First-principles data

We ran r2SCAN on L12 YPd₃ and found that its least plasma energy over polarisations is 4.73 eV, its share of sunlight that a flat surface absorbs is 51 %, its plasmonic quality −ε1/ε2 at 633 nm is 0.00, its reflectance at 633 nm is 43 %, its transmittance of daylight through a film 10 nm thick is 21 % and its contrast of the reflectance between polarisations at 633 nm is 0 points.

We ran r2SCAN on ThPoO₄ [P4/mmm] and found that its formation energy is -2.58 eV per atom.

We ran r2SCAN on CdTaS₂ [P6₃/mmc] and found that its magnetic moment is 0.00 μB per atom.

We ran r2SCAN+rVV10 on CsMgI3 [P63/mmc] and found that its mean mass of the heavier carrier is 1.04 mₑ and its ratio of the heavier carrier's mean mass to the lighter one's is 1.93.

When CuZn3 [Cmcm] is calculated with r2SCAN, the computed band gap is 0.00 eV.

We ran r2SCAN, averaged at 300 K on LiSrAs [Pnma] and found that its mean hole mass is 0.50 mₑ.

We ran r2SCAN on ZrHg [P4/mmm] and found that its volume is 21.4 Å³ per atom. As measured, it has a volume of 20.65 Å³/atom (diffraction).

When LiLaC [P4₂/mmc] is calculated with r2SCAN, the volume is 19.2 Å³ per atom.

When FeSbTe [P2₁/c] is calculated with r2SCAN, the volume is 21.4 Å³ per atom.

When FeAlO₂(OH)₂ [Pm] is calculated with r2SCAN+rVV10, the formation energy is -1.98 eV per atom.

When LuIn4P5S20 [C2] is calculated with r2SCAN+rVV10, the largest longitudinal piezoelectric stress coefficient is 0.31 C/m², the largest longitudinal piezoelectric strain coefficient is 7.7 pC/N, the largest longitudinal piezoelectric voltage coefficient is 84.3 mV m/N, the largest piezoelectric shear coefficient is 24.3 pC/N, the hydrostatic piezoelectric coefficient is 0.1 pC/N and the largest coupling of a longitudinal thickness vibration is 1.9 %.

We ran r2SCAN on CuSe [P4/nmm] and found that its density is 6.04 g/cm³, its cohesive energy is 3.34 eV/atom and its states at Fermi level is 0.71 per eV per atom. In the lab, CuSe (P63/mmc) shows a cohesive energy of 603 kJ/mol (heats of formation). In the lab, CuSe (klockmannite, P63/mmc) shows a density of 5.99 g/cm³ (natural mineral).

When NbPtSn [F4̄3m] is calculated with PBE, the density is 10.76 g/cm³, the energy above competing phases is 140 meV/atom, the cohesive energy is 5.56 eV/atom and the states at Fermi level is 1.12 per eV per atom.

We ran r2SCAN+rVV10 with independent particles and HSE06's gap, where absorption reaches 1 per μm on GeS₂ [Pmc2₁] (remark: 0.32 eV above the gap) and found that its photon energy at which absorption reaches 1 per μm is 2.79 eV.

When La₂O₂(C₄O₄) [C2/m] is calculated with r2SCAN+rVV10 (remark: without LO-TO splitting), the highest zone-center phonon is 1832 cm⁻¹.

When K₅Ti₃O₆F₅ [P2₁] is calculated with r2SCAN, of the electrons alone, at long wavelengths, the birefringence is 0.397 and the refractive index is 1.820.